We ran r2SCAN+D4 on CsLiCdO$_{2}$ (P3m1, #156) and found that its calculated E$_{gap}$ is 1.85 eV.
When Ti$_{6}$ZnSn (Pm-3, #200) is calculated with SCAN, the E$_{form}$ is -0.25 eV/atom.
We ran DFT (LDA) on CdTlAsSe (R3m) and found that its elastic stiffness coefficient c$_{44}$ is 15.25 GPa, its Poisson's ratio (Hill) is 0.350, its longitudinal wave velocity of the polycrystalline aggregate is 3.381 km s⁻¹, its v$_{t}$ (polycrystal) is 1.624 km s⁻¹ and its Debye characteristic temperature from elastic data is 177.3 K.
When ZrV$_{2}$C$_{2}$ (Immm, #71) is calculated with RPA@r2SCAN, the E$_{form}$ is -0.68 eV/atom.
We ran DFT (PBEsol) on IrPtSi$_{2}$ (Pmc2$_{1}$, #26) (remark: without LO-TO splitting) and found that its highest-frequency Γ mode without LO–TO splitting is 445 1/cm.
When KAu$_{2}$PSe$_{4}$ (I222, #23) (pressurized to 4.5 GPa) is calculated with SevenNet-l3i5 (machine-learned potential) (remark: doubtful: it relaxed to a cell whose proportions differ from the given one's by over 8%; without LO-TO splitting), the highest-frequency Γ mode without LO–TO splitting is 340 1/cm.
We ran HSE12s on HfNb2Mo3 (Amm2) and found that its cell volume per atom is 17.0 Å^3/atom.
When MgHN (Ama2, #40) is calculated with SOGGA, the cell volume per atom is 9.4 Å^3/atom. Measurements on MgHN (P6/m) find a volume of 11.87 Å³/atom (300 K, diffraction).
We ran PET-OMat-S (machine-learned potential) on In4GaAs3Sb2 (R3m) (at 3 GPa) and found that its cell volume per atom is 29.4 Å^3/atom.
We ran DFT (LDA) on BaSrAgAuO$_{4}$ (P-1, #2) (remark: doubtful: it includes the strain energy of another functional's geometry) and found that its enthalpy of mixing ΔH$_{mix}$ from the C2/m end members Sr$_{2}$AgAuO$_{4}$ and Ba$_{2}$AgAuO$_{4}$ is 2.467 meV per atom.
When CaCdYZn (P4mm, #99) is calculated with LAK, the density of states within about 0.2 eV of the Fermi energy is 0.607 states/eV per atom and the Fermi-surface average of v$_{F}$ is 5.039 10⁵ m/s.
When ordered Cd$_{0.2}$Zn$_{0.8}$Se$_{0.4}$Te$_{0.6}$ (R3m, #160) (ε_[1-100] = +2%, uniaxial) is calculated with r2SCAN+D4, the calculated E$_{gap}$ is 0.64 eV.
We ran r2SCAN+rVV10 on PbZnS$_{2}$ (Pmn2$_{1}$, #31) and found that its calculated E$_{g}$ (direct) is 1.209 eV.
When TaVCu$_{6}$Zn$_{4}$ (I4/mmm, #139) (pressurized to 5 GPa) is calculated with DFT (r2SCAN), the calculated E$_{gap}$ is 0.00 eV.
When MgCdZnS$_{3}$ (R3m, #160) is calculated with HSE12s, the calculated E$_{gap}$ is 2.98 eV.
When WO$_{2}$ (Fm-3m, #225) (biaxially strained by +0.5% in the (001) plane) is calculated with hybrid DFT (HSE06) (remark: without LO-TO splitting), the highest-frequency Γ mode without LO–TO splitting is 630 1/cm.
We ran PET-MAD-S 1.6+D3(BJ) (machine-learned potential) on BiSAt (P2$_{1}$/m, #11) (ε_[100] = +4.5%, uniaxial) and found that its ΔE vs. the undeformed cell is 2.137 meV per atom and its applied uniaxial stress (σ > 0 for tension) is 0.401 GPa.
When RbSiH$_{2}$ (C2, #5) is calculated with DFT (PBEsol), the wavenumber of the lowest-lying optical phonon at the Brillouin zone centre (negative if imaginary) is 56.55 1/cm, the direction-averaged optical dielectric constant is 3.560 and the mean long-wavelength refractive index is 1.887.
When MnNi$_{2}$CuN (P4/mmm, #123) is calculated with DFT (r2SCAN) (remark: not the ground state), the calculated density is 7.690 g/cc, the mean nearest-neighbour (NN) spacing is 2.036 Å, the a-axis length is 3.738 Å, the lattice constant c is 3.862 Å and the average distance from the Ni site to its 2 nearest neighbors is 1.869 Å.
We ran DFT (PBEsol) on Zr2Pd4HgAu (Cmmm) and found that its density of states within about 0.4 eV of the Fermi energy is 0.447 states/eV per atom, its G$_{Hill}$ is 70.93 GPa, its modulus of elasticity (Hill average) is 187.9 GPa, its highest zone-center phonon frequency of the computed cell is 212.4 1/cm, its enthalpy of mixing ΔH$_{mix}$ from the I4/mmm end members ZrPd$_{2}$Au and ZrPd$_{2}$Hg is -2.060 meV per atom and its Poisson's ratio (Hill) is 0.325.
When Ti$_{7}$In (Fm-3m, #225) is calculated with MS-B86bl (remark: doubtful: the average over energy may be far from the value at the Fermi level itself, and can even change the other way), the density of states within about 0.2 eV of the Fermi energy is 1.419 states/eV per atom.
When NaH$_{3}$N$_{3}$C$_{3}$O$_{3}$Cl (R3m, #160) is calculated with OFR2, the cell volume per atom is 13.1 Å^3/atom.
We ran DFT (PBEsol) on Mo2SiGe (Amm2) and found that its electrical resistivity at 300 K is 25.7 μΩ·cm.
When ordered HfSi$_{0.5}$Ge$_{0.5}$O$_{4}$ (I-4m2, #119) is calculated with DFT (LDA), the direction-averaged optical dielectric constant is 4.119, the mean long-wavelength refractive index is 2.030 and the birefringence n$_{∥}$ − n$_{⊥}$ relative to the optic axis is 0.080.
When CuInSn (P4/nmm, #129) is calculated with HSE12 (remark: doubtful: it includes the strain energy of another functional's geometry), the energy relative to the F-43m phase is 13.35 meV per atom.
We ran DFT (PBEsol) on AgHg$_{2}$ScSe$_{3}$S (Cm, #8) and found that its electron effective mass m* is 0.19 m₀.
When CsRbCu2BrCl3 (Cm) is calculated with PBEsol+U (remark: doubtful), the directional harmonic mean hole mass ⟨1/m$_{h}$*⟩⁻¹ is 3.116 m₀.
We ran DFT (r2SCAN) on WPt$_{2}$Cu (Pmmm, #47) and found that its calculated E$_{gap}$ is 0.00 eV.
We ran hybrid DFT (HSE06) on C54 RuAl$_{2}$ (ε_[010] = +0.75%, uniaxial) (remark: without LO-TO splitting) and found that its highest-frequency Γ mode without LO–TO splitting is 480 1/cm.
We ran DFT (PBEsol) on K$_{2}$InBiCl$_{6}$ (R3, #146) (+1.12% shear deformation between [11-20] and [0001]) (remark: without LO-TO splitting) and found that its highest-frequency Γ mode without LO–TO splitting is 237 1/cm.
We ran DFT (r2SCAN) on ordered In$_{0.5}$Ga$_{0.5}$P$_{0.25}$Sb$_{0.75}$ (Cm, #8) (pressurized to 6 GPa) and found that its calculated E$_{g}$ (direct) is 0.856 eV.
We ran DFT (PBEsol) on MgGeF$_{6}$ (Fm-3m, #225) and found that its G$_{Hill}$ is 43.31 GPa, its modulus of elasticity (Hill average) is 110.5 GPa, its elastic stiffness coefficient c$_{11}$ is 198.4 GPa, its elastic stiffness coefficient c$_{12}$ is 23.77 GPa and its elastic stiffness coefficient c$_{44}$ is 25.96 GPa.